C8H8Cl2N4Zn (Ccce): calculated and measured properties

Volume: calculated: r²SCAN+rVV10 11.55 Å³/atom | experiment: 11.93 Å³/atom (200 K, diffraction)